First-principles data

crystal  space group  system  method  remark  result  experiment
orthorhombic Zn2TeO5  Cmcm  -  r²SCAN  -  volumetric mass density 5.70 g/cm3; energy relative to competing phases 46 meV per atom; energy of cohesion 3.77 eV per atom  -
Hg2Ga4GeSiP8  P2  (10-1) surface  r²SCAN  -  surface energy per unit area 0.74 J/m2  -
rhombohedral Pt4Hf3S14  R-3  -  r2SCAN+rVV10  -  volumetric mass density 6.64 g/cm3; energy relative to competing phases 29 meV per atom; energy of cohesion 5.17 eV per atom  -
orthorhombic Bi3IrO7  Cmcm  -  r²SCAN  -  formation energy from the elements -1.14 eV per atom  -
chalcopyrite ZnGeAs2  -  -  HSE06  -  calculated minimum vertical gap between the valence and conduction bands 0.98 eV; volumetric mass density 5.25 g/cm3; energy relative to competing phases -55 meV per atom  band gap 1.16 eV (chalcopyrite), density 5.32 g/cm³ (chalcopyrite)
LiScPt  Cmcm  (021) surface  r2SCAN+rVV10  -  surface energy per unit area 1.35 J/m2  -
rhombohedral YScSbSe  R3m  gap: HSE06, wavelength: 193, period: 100, width: 30, height: 150  Meep, on r2SCAN  -  wire-grid extinction ratio (ER) at λ = 193 nm 22.3 dB; transmission of the wire grid at 193 nm 29 %  -
orthorhombic RbAu2Ga  Pmna  (101) surface plane  r²SCAN  -  WF 2.41 eV  -
NiGaO3  P-1  -  r2SCAN+U  -  compression modulus 210 GPa  -
monoclinic Sr2ScSbO6  P2_1/c  -  r²SCAN  -  total magnetic moment per atom 0.00 μB per atom  -
hexagonal ordered Ga0.5Al0.5Te  P6_3mc  carriers: electrons  a thermal average over PBEsol's bands (fitted to HSE06's, with spin-orbit coupling)  -  electron conductivity mass m*c from the HSE06 band structure 0.345 m_e  -
zinc-blende MnSe  F-43m  (110) surface  r²SCAN  -  surface energy per unit area 0.52 J/m2  -
rhombohedral MgGe3Se4  R3  -  B3LYP  -  volume per atom 27.4 Å^3/atom  -
monoclinic Na2SnS3  C2/m  -  r²SCAN  -  total magnetic moment per atom 0.00 μB per atom  -
orthorhombic TiGe2O6  Pnnm  -  r²SCAN  -  volume per atom 9.7 Å^3/atom  -
monoclinic NiPdP4  P2/m  spin-orbit: if heavy  r²SCAN  -  lowest principal value of ρe-ph at 300 K from r2SCAN with any correction for spin-orbit interaction 15.18 μΩ cm; resistivity along the most resistive direction divided by that along the least resistive (r²SCAN, any spin-orbit correction included) 1.69; r2SCAN Ziman electron-phonon resistivity at 77 K, SOC-corrected where applicable 1.70 μΩ cm; d ln ρe-ph/dT at T = 300 K (r2SCAN, SOC-corrected where applicable) 0.426 % per K; r2SCAN Drude scattering time τ of electrons at 300 K, including any SOC correction 37.0 fs; r2SCAN plasma energy including any spin-orbit correction 2.67 eV  -
delafossite CuRhO2  R-3m  temperature: 300  r2SCAN+U  -  κL along c at 300 K (r2SCAN+U, phonon BTE) 66.99 W/m-K  -
tetragonal ZnGa2GeN4  I-42m  temperature: 300  Boltzmann equation in r2SCAN  -  r²SCAN-calculated mean κph at 300 K 88.6 W/m-K; lowest directional κL at 300 K (r2SCAN, phonon BTE) 86.96 W/m-K; κL,max/κL,min at 300 K (r2SCAN, BTE) 1.06; r2SCAN Boltzmann-equation mean phonon linewidth relative to frequency at 300 K 0.39 %; off-diagonal fraction κOD/κL at 300 K (BTE, r2SCAN) 0.20 %  -
monoclinic Mg5TaN4  P2/c  -  PBEsol  -  volumetric mass density 4.67 g/cm3; energy relative to competing phases 49 meV per atom; Fermi-level density of states 0.11 per eV per atom  -
trigonal LaZnGa2AlP4O  P3m1  -  HSE06  -  calculated minimum vertical gap between the valence and conduction bands 2.06 eV; volumetric mass density 4.26 g/cm3  -
monoclinic TiNbO3N  P2_1  -  r²SCAN  -  compression modulus 216 GPa  -
orthorhombic CdP2  Pna2_1  -  r2SCAN+rVV10  -  volume per atom 23.1 Å^3/atom  volume 23.07 Å³/atom (diffraction)
tetragonal MgCdZnAs2  I4_1/acd  (112) surface plane  r²SCAN  -  surface energy per unit area 0.42 J/m2  -
orthorhombic V3O8  Cmmm  -  r²SCAN  the magnetic order is undecided  total magnetic moment per atom 0.09 μB per atom  -